Computed values

Within DFT (PBE), ScInN2 (space group P4/mmm) is found to have a single-crystal elastic constant C33 of 275.4 GPa and a single-crystal elastic constant C44 of 125.6 GPa.
Within DFT (PBE), Ba2AlNbO6 (space group P4/mmm) (lattice parameters set to Pb2AlNbO6 values) is found to have a single-crystal elastic constant C33 of 290.6 GPa and a single-crystal elastic constant C44 of 128.9 GPa.
MgZn5STe5 (space group P3m1) (lattice parameters set to CdZn5STe5 values) was studied in DFT (r2SCAN), where its single-crystal elastic constant C33 equals 98.35 GPa, its single-crystal elastic constant C44 equals 17.51 GPa, its νH equals 0.303, its longitudinal sound speed in the polycrystalline material equals 3.892 km/s, its polycrystalline transverse sound velocity equals 2.067 km/s and its θD from the mean sound velocity equals 226.3 K.
LiMgC12 (space group P6/mmm) was studied in DFT (PBE), where its single-crystal elastic constant C33 equals 88.91 GPa, its single-crystal elastic constant C44 equals 15.77 GPa and its νH equals 0.215.
CuScO2 (space group P63/mmc) (on the lattice of CuGaO2) was studied in DFT (PBE), where its single-crystal elastic constant C33 equals 532.2 GPa, its single-crystal elastic constant C44 equals 4.76 GPa and its νH equals 0.420.
Within GFN1-xTB (tight binding), NbWSSe3 (space group P3m1) is found to have a single-crystal elastic constant C33 of 96.03 GPa and a single-crystal elastic constant C44 of 2.45 GPa.
Ge3C (space group P6_3mc) was studied in DFT (PBE), where its single-crystal elastic constant C33 equals 205.3 GPa and its single-crystal elastic constant C44 equals 49.77 GPa.
Cu2InAlO4 (space group P-3m1) was studied in DFT (PBE), where its single-crystal elastic constant C33 equals 407.5 GPa and its single-crystal elastic constant C44 equals 25.45 GPa.
Within DFT (PBE), Al4AsSb3 (space group P3m1) is found to have a single-crystal elastic constant C33 of 111.8 GPa and a single-crystal elastic constant C44 of 24.30 GPa.
Within DFT (PBEsol), CdLiBi (space group P4/nmm) is found to have a single-crystal elastic constant C33 of 46.84 GPa, a single-crystal elastic constant C44 of 13.12 GPa, a νH of 0.329, a longitudinal sound speed in the polycrystalline material of 2.783 km/s, a polycrystalline transverse sound velocity of 1.405 km/s and a θD from the mean sound velocity of 165.3 K.
TiSSe (space group P-3m1) was studied in r2SCAN+D3(BJ), where its single-crystal elastic constant C33 equals 45.85 GPa, its single-crystal elastic constant C44 equals 15.12 GPa and its νH equals 0.212.
Within GFN1-xTB (tight binding), 6H-SiC (space group P63mc) is found to have a single-crystal elastic constant C33 of 450.3 GPa, a single-crystal elastic constant C44 of 116.3 GPa, a νH of 0.228, an empirically estimated Vickers hardness of 20.49 GPa, a longitudinal sound speed in the polycrystalline material of 11.43 km/s and a polycrystalline transverse sound velocity of 6.783 km/s. Experiment gives it a C33 of 565 GPa (6H, single crystal), a C44 of 168 GPa (6H, 300 K, ultrasonic resonance), a Poisson's ratio of 0.16 (α (mainly 6H), ceramic, hot-pressed, Al-based sintering aid, ultrasonic wave speeds), a Vickers hardness of 25 GPa (6H, approximate value, substrate in annealed joint) and a longitudinal speed of sound of 13260 m/s (6H, 300 K). Experiment gives SiC (phase not stated) a transverse speed of sound of 7640 m/s (ceramic, density 3.1 g/cm3, acoustic microscopy pulse echo).
Within PBE+D3(BJ), TiS2 (space group P-3m1) (lattice parameters set to SnS2 values) is found to have a single-crystal elastic constant C33 of 5.90 GPa, a single-crystal elastic constant C44 of 8.18 GPa and a νH of -0.017.
wurtzite CdSe (space group P6_3mc) was studied in PBE+D3, where its single-crystal elastic constant C33 equals 78.42 GPa, its single-crystal elastic constant C44 equals 11.57 GPa, its νH equals 0.378, its longitudinal sound speed in the polycrystalline material equals 3.492 km/s, its polycrystalline transverse sound velocity equals 1.548 km/s and its θD from the mean sound velocity equals 170.4 K. In experiments on it, the C33 is 84.3 GPa (hexagonal, single crystal, 298 K), the C44 is 13.15 GPa (single crystal, 298 K), the Poisson's ratio is 0.37, the longitudinal speed of sound is 3.57 km/s (single crystal, low temperature, resonant Brillouin scattering), the transverse speed of sound is 1.622 km/s (polycrystal, 295 K, ultrasonic pulse-echo) and the Debye temperature is 181 K.
HgMgSe2 (space group P6_3mc) was studied in DFT (PBEsol), where its single-crystal elastic constant C33 equals 76.49 GPa, its single-crystal elastic constant C44 equals 11.48 GPa, its νH equals 0.369, its longitudinal sound speed in the polycrystalline material equals 3.427 km/s, its polycrystalline transverse sound velocity equals 1.561 km/s and its θD from the mean sound velocity equals 173.4 K.
SiPb (space group P6_3/mmc) was studied in DFT (r2SCAN), where its single-crystal elastic constant C33 equals 93.57 GPa, its single-crystal elastic constant C44 equals 27.97 GPa, its νH equals 0.337, its longitudinal sound speed in the polycrystalline material equals 3.217 km/s, its polycrystalline transverse sound velocity equals 1.595 km/s and its θD from the mean sound velocity equals 182.1 K.